Calculated properties

| Formula | Space group | System | Method | Remark | Result | expt. |
|---|---|---|---|---|---|---|
| (111) cubic WRu3 surface | Pm-3m | - | r2SCAN | - | surface energy per unit area 2.62 J/m^2 | - |
| Ca2LaSi4 | Immm | - | r2SCAN | - | elongation of the equilibrium crystal shape 1.22; flatness of the minimum-surface-energy crystal shape 1.14; fraction of the Wulff shape covered by the predominant {hkl} family 58 %; surface energy weighted by Wulff facet area fractions 0.699 J/m^2; E_f of a 5 nm nanoparticle -0.512 eV atom⁻¹; Wulff crystal sphericity 0.88 | - |
| (021) orthorhombic Y2Ir3Si5 surface | Ibam | - | r2SCAN | - | workfunction 4.26 eV | - |
| La3Ga4Ge4 | P2/m | (10-4) surface | r²SCAN+rVV10 | - | surface energy per unit area 1.03 J/m^2 | - |
| Ba2UO5 | C2/c | - | r2SCAN | - | ΔE_f -3.37 eV atom⁻¹ | - |
| rhombohedral Pd23AuSb12Te12 | R3 | - | r2SCAN | - | bulk modulus K 107 GPa | - |
| tetragonal NaCd2InTe4 | I-42m | - | DD-RSH-CAM with spin-orbit coupling | - | calculated energy gap 1.97 eV | - |
| orthorhombic LaPd2Zn | Pnma | - | r2SCAN | - | ρ_calc 8.88 g/cc; E_compound − E_competing phases 15 meV/atom; cohesion energy 4.17 eV atom⁻¹; DOS at the Fermi level 0.52 per eV per atom | - |
| tetragonal PtS | P4_2/m | - | HSE06 | - | calculated energy gap 1.28 eV | PtS (tetragonal, B17, P42/mmc): optical gap 0.8 eV (polycrystal) |
| monoclinic Zr5Se8 | Cm | - | r²SCAN+rVV10 | - | magnetic moment per atom 0.00 μB per atom | - |
| FeBe12 | I4/mmm | - | r2SCAN | - | magnetic moment per atom 0.00 μB per atom | - |
| orthorhombic Sc3Cu4Si4 | Immm | temperature: 1200 | PET-MAD | - | thermal expansion anisotropy (α_max − α_min along the cell axes) from 300 K to 1200 K in MD with a universal potential 2.6 ppm/K | - |
| orthorhombic Sm2Cd3Sn3 | Pmmm | - | r²SCAN+rVV10 | - | ρ_calc 8.48 g/cc; E_compound − E_competing phases 3 meV/atom; DOS at the Fermi level 0.39 per eV per atom | - |
| tetragonal Ra3SiO5 | I4/mcm | - | DD-r²SCANH with spin-orbit coupling | - | calculated energy gap 5.83 eV | - |
| trigonal Mg2In2Te5 | P-3m1 | - | HSE06 | - | calculated minimum direct energy gap 1.15 eV | - |
| LuCu2Si2 | I4/mmm | - | r2SCAN | - | bulk modulus K 129 GPa | - |
| Cd3BeTe4 | P-43m | (310) surface | r²SCAN+rVV10 | perhaps lowered by a distortion | surface energy per unit area 0.50 J/m^2 | - |
| orthorhombic SrZrO3 | Cmcm | - | a fit to the RPA's screening (on r²SCAN's bands) | - | screening wavenumber 1.41 Å⁻¹ | - |
| Ta4NbC4 | I4/m | - | PBEsol | - | magnetic moment per atom 0.00 μB per atom | - |
| monoclinic LaSbO | C2/m | - | r2SCAN | - | ΔE_f -2.47 eV atom⁻¹ | - |
| (111) tetragonal Ti4TaIr surface | P4/mmm | - | r2SCAN | - | surface energy per unit area 2.21 J/m^2 | - |
| rhombohedral Hf2MnAl3 | R-3m | - | r2SCAN | - | rms Fermi velocity 2.15 10⁵ m/s | - |
| tetragonal K3AgSn3Se8 | P4/nbm | - | HSE06 | - | calculated energy gap 2.06 eV | band gap 1.8 eV |
| orthorhombic Ca3Pd2Sn2 | Pbcm | - | r²SCANh | - | magnetic moment per atom 0.00 μB per atom | - |